Computed values

| Crystal | Symmetry | measured | Functional | Remark | Result |
|---|---|---|---|---|---|
| La3Ir5Al6 | Pmmn | - | DFT (r2SCAN) | - | volume 18.8 Å³ per atom |
| Zr2Cr2Si2C | C2/m | - | DFT (r2SCAN) | With all its spins parallel, the crystal lies 70 meV per spin above this order in r2SCAN, which is far less than in the model. So its spins don't follow the model, and none of these values can be relied on | mean spins with what they induce (Cr) 1.36 μB |
| Tl5OCl2F | Cmc21 | - | r2SCAN+rVV10 | - | nearest neighbours (Tl–O) 2.30 Å; nearest neighbours (Tl–F) 2.47 Å; nearest neighbours (Tl–Cl) 2.97 Å |
| SrGdCoO4 | I4mm | - | r2SCAN+U | - | mean electron effective mass 1.10 electron masses |
| BaSr2Mg2 | P4/mbm | - | DFT (r2SCAN) | - | electrons per atom (filled shells, Ba 5p) 6.0; band centre from the Fermi level (filled shells, Ba 5p) -14.55 eV |
| Mg2BiSe | R-3m | - | DFT (r2SCAN) | - | electrons per atom (filled shells, Bi 6s) 1.9; band centre from the Fermi level (filled shells, Bi 6s) -11.05 eV; electrons per atom (filled shells, Bi 6p) 4.3; band centre from the Fermi level (filled shells, Bi 6p) -2.53 eV; electrons per atom (filled shells, Se 4p) 5.4; band centre from the Fermi level (filled shells, Se 4p) -4.31 eV |
| K2Fe3(P2O7)2·2H2O | P21/c | volume = 11.87 Å³/atom (173 K, diffraction) | r2SCAN+U | - | volume 11.9 Å³ per atom |
| V8Al4CN3 | P-3m1 | - | DFT (r2SCAN) | - | field gradient Vzz (C) 0.18 ×10²¹ V/m²; field gradient's asymmetry (C) 0.17 |